ZrMoN (space group P3m1, trigonal) / DFT (PBEsol) / crystallographic density D_x: 8.078 g/cm³ / average nearest-neighbor distance: 2.147 Å / a-axis length: 3.152 Å / unit cell dimension c: 4.807 Å / average distance from the Mo site to its 3 nearest neighbors: 2.112 Å
ZB GaAs, +3% biaxial strain in the (001) plane / DFT (PBEsol) / crystallographic density D_x: 5.126 g/cm³ / average nearest-neighbor distance: 2.480 Å / smallest first-neighbour distance of arsenic: 2.480 Å / distance from As to its farthest first-shell neighbor: 2.480 Å / strain component in the direction normal to (001): -2.778 % [experimental value: unstrained GaAs (F-43m): density 5.3 g/cm³ (298 K)]
ordered Sn0.5Si0.5O2 (space group I41md, tetragonal) / DFT (PBEsol) / crystallographic density D_x: 5.811 g/cm³ / average nearest-neighbor distance: 1.813 Å / a-axis length: 6.381 Å / unit cell dimension c: 5.917 Å / mean separation ⟨d⟩ between tin and its 6 closest neighbors: 2.034 Å / mean separation ⟨d⟩ between silicon and its 6 closest neighbors: 1.843 Å
NaZnN (space group F-43m, cubic) / r2SCAN meta-GGA / crystallographic density D_x: 4.639 g/cm³ / average nearest-neighbor distance: 2.283 Å / a-axis length: 5.273 Å / average distance from the Na site to its 4 nearest neighbors: 2.283 Å
Hf2MoTiN4 (space group I4/mmm, tetragonal) / DFT (PBEsol) / crystallographic density D_x: 10.95 g/cm³ / average nearest-neighbor distance: 2.165 Å / a-axis length: 4.395 Å / unit cell dimension c: 8.744 Å / average distance from the Mo site to its 6 nearest neighbors: 2.213 Å
BeHg3Te4 (space group P-43m, cubic) / DFT (PBEsol) / crystallographic density D_x: 7.511 g/cm³ / average nearest-neighbor distance: 2.598 Å / a-axis length: 6.282 Å / mean separation ⟨d⟩ between mercury and its 4 closest neighbors: 2.814 Å / mean separation ⟨d⟩ between beryllium and its 4 closest neighbors: 2.469 Å
In3BN4 (space group R-3m, rhombohedral) / r2SCAN meta-GGA / crystallographic density D_x: 7.829 g/cm³ / average nearest-neighbor distance: 2.186 Å / a-axis length: 3.128 Å / unit cell dimension c: 30.89 Å / average distance from the B site to its 6 nearest neighbors: 2.037 Å
NbMo3N4 (space group P-6m2, hexagonal) / r2SCAN meta-GGA / crystallographic density D_x: 8.888 g/cm³ / average nearest-neighbor distance: 2.169 Å / a-axis length: 2.872 Å / unit cell dimension c: 11.42 Å / average distance from the Nb site to its 6 nearest neighbors: 2.194 Å
NiCuSn (space group I4mm, tetragonal) / DFT (PBEsol) / crystallographic density D_x: 9.395 g/cm³ / average nearest-neighbor distance: 2.590 Å / a-axis length: 3.272 Å / unit cell dimension c: 7.957 Å / average distance from the Sn site to its 14 nearest neighbors: 2.845 Å
Si4Ge3C (space group P-43m, cubic) / r2SCAN meta-GGA / crystallographic density D_x: 3.945 g/cm³ / average nearest-neighbor distance: 2.151 Å / a-axis length: 5.242 Å / mean separation ⟨d⟩ between carbon and its 4 closest neighbors: 2.024 Å / mean separation ⟨d⟩ between germanium and its 4 closest neighbors: 2.363 Å
Li5Cd2 (space group R-3m, rhombohedral) / DFT (PBEsol) / crystallographic density D_x: 3.480 g/cm³ / average nearest-neighbor distance: 2.810 Å / a-axis length: 4.629 Å / unit cell dimension c: 20.02 Å / average distance from the Cd site to its 14 nearest neighbors: 3.030 Å
CuRh (space group P4/mmm, tetragonal) / DFT (PBEsol) / crystallographic density D_x: 10.96 g/cm³ / average nearest-neighbor distance: 2.603 Å / mean separation ⟨d⟩ between rhodium and its 12 closest neighbors: 2.613 Å / mean separation ⟨d⟩ between copper and its 12 closest neighbors: 2.613 Å
CSi3 (space group P3m1, trigonal) / DFT (PBEsol) / crystallographic density D_x: 2.755 g/cm³ / average nearest-neighbor distance: 2.020 Å / a-axis length: 3.371 Å / unit cell dimension c: 5.897 Å / average distance from the C site to its 4 nearest neighbors: 1.991 Å
O3-NaScO2 (space group R-3m) / DFT (PBEsol) / crystallographic density D_x: 3.579 g/cm³ / average nearest-neighbor distance: 2.198 Å / a-axis length: 3.146 Å / unit cell dimension c: 16.23 Å / average distance from the Sc site to its 6 nearest neighbors: 2.123 Å [experimental value: a = 3.166, c = 16.27 Å (diffraction)]
NbVC (space group P3m1) / DFT (PBEsol) / crystallographic density D_x: 7.043 g/cm³ / average nearest-neighbor distance: 2.076 Å / a-axis length: 2.999 Å / unit cell dimension c: 4.719 Å / average distance from the Nb site to its 3 nearest neighbors: 2.168 Å
A15 Ti3Hg / DFT (PBEsol) / crystallographic density D_x: 8.511 g/cm³ / average nearest-neighbor distance: 2.636 Å / a-axis length: 5.121 Å / average distance from the Hg site to its 12 nearest neighbors: 2.863 Å [experimental value: a = 5.189 Å (γ, Cr3Si type)]